Computed values

formula; space group; case; functional; remark; result; measured
CrV₂Ti₃C₆; C2/m; Hf_Ti (site 1 of 2), 1 of 6 replaced; MS0; -; "DOS within ~0.4 eV of EF 0.293 states/eV per atom; electron spin polarization in an energy window around EF 4.46 %; net spin magnetization integrated over the cell 4.363 μ_B; largest on-site spin moment 2.017 μ_B"; -
AgLa₂F₈; C2/m; (010) face, 11.3 Å thick film; HISS; doubtful: it includes the strain energy of another functional's geometry; E_surf 0.41 J m⁻²; -
ordered In₀.₅Al₀.₅As₀.₅Sb₀.₅; Pmmn; Al_Sb×, calculated in a cell of 32 atoms; PBEsol; -; "mean radial displacement of the defect's first coordination shell (positive outward) -0.118 Å; maximum host-atom displacement Δr_max 0.318 Å"; -
MgIn2Te4; Ama2; -; WC; doubtful: it includes the strain energy of another functional's geometry; heat of formation -0.41 eV per atom; -
ordered MoSe₁.₅Te₀.₅; P2/m; -; HSE06+D3; -; computed energy band gap 1.23 eV; MoSe1.5Te0.5 (alloy, P63/mmc): optical gap 1.42 eV (1 layer, photoluminescence peak)
wurtzite CdSe; -; -; PET-OMat-S+D3(BJ) (machine-learned potential); -; heat of formation -0.55 eV per atom; formation enthalpy -144.8 kJ/mol, or -0.7504 eV/atom
V2FePt6; P-62m; -; TM; "not the ground state; doubtful: it includes the strain energy of another functional's geometry"; heat of formation -0.37 eV per atom; -
YLa₂Mg; I-4m2; -; SevenNet-l3i5 (machine-learned potential); -; heat of formation -0.01 eV per atom; -
AuYSi; -; slab cut parallel to the (001) plane, around 12 Å in thickness, indices relative to the ordered structure's axes; PBEsol; -; WF 3.16 eV; -
CoCeC₂; Cc; (010) face, 5.2 Å thick film; HSE06; -; ionisation energy 3.38 eV; -
Sn₂RbBr₅; Fmmm; -; HSE06; -; "computed widest band gap in the vicinity of the Fermi level 3.176 eV; computed HOMO-LUMO gap 3.176 eV"; Sn2RbBr5 (I4/mcm): optical gap 3.2 eV (powder, optical spectroscopy)
NiRh₃; Pmmm; (110) face, 4.3 Å thick film; LDA; -; DOS within ~0.2 eV of EF 2.037 states/eV per atom; -